Cu2O(SO4) (C2/m): calculated and measured properties

Formation energy
- calculated, vdW-DF3-opt2: -1.01 eV/atom
- calculated, LAK: -1.21 eV/atom
- calculated, revPBE+D3: -0.764 eV/atom
- calculated, HSE06: -1.089 eV/atom
- calculated, RPBE: -0.771 eV/atom
- calculated, r2SCANh: -1.154 eV/atom
- calculated, LDA: -1.184 eV/atom
- calculated, BEEF-vdW, with its ensemble's spread: -0.888 eV/atom
- calculated, PBE: -0.898 eV/atom
- calculated, r2SCAN: -1.09 eV/atom
- calculated, r2SCAN+D4: -1.112 eV/atom
- calculated, r2SCAN+D3: -1.089 eV/atom
- calculated, PBE0: -1.095 eV/atom
- calculated, revTPSS: -0.845 eV/atom
- expt.: -927.6 kJ/mol, or -1.202 eV/atom (formation enthalpy, 298 K)
- expt.: -917 kJ/mol, or -1.188 eV/atom (formation enthalpy, powder, 298.15 K, HCl solution calorimetry)
- expt.: -223.8 kcal/mol, or -1.213 eV/atom (formation enthalpy, single crystal, 298 K)

Volume
- calculated, LDA: 11.3 Å³/atom
- calculated, rVV10: 12.3 Å³/atom
- calculated, revPBE: 13.19 Å³/atom
- calculated, vdW-DF-cx: 11.94 Å³/atom
- calculated, optB86b-vdW: 12.03 Å³/atom
- calculated, PBE+D3: 12.11 Å³/atom
- calculated, PBE: 12.63 Å³/atom
- calculated, HSE06: 12.2 Å³/atom
- calculated, PBEsol: 11.93 Å³/atom
- calculated, r2SCAN+D4: 11.73 Å³/atom
- calculated, PBE0: 12.18 Å³/atom
- calculated, r2SCAN: 11.91 Å³/atom
- calculated, rev-vdW-DF2: 12.09 Å³/atom
- calculated, revTPSS: 12.18 Å³/atom
- expt.: 11.94 Å³/atom (diffraction)

Density
- calculated, r2SCAN: 4.17 g/cm³
- calculated, r2SCAN+D4: 4.23 g/cm³
- calculated, PBE: 3.905 g/cm³
- calculated, r2SCAN+U: 4.16 g/cm³
- calculated, r2SCAN+rVV10: 4.25 g/cm³
- expt.: 4.171 g/cm³ (dolerophanite, 298 K, X-ray density, X-ray diffraction)
- expt.: 4.17 g/cm³ (dolerophanite)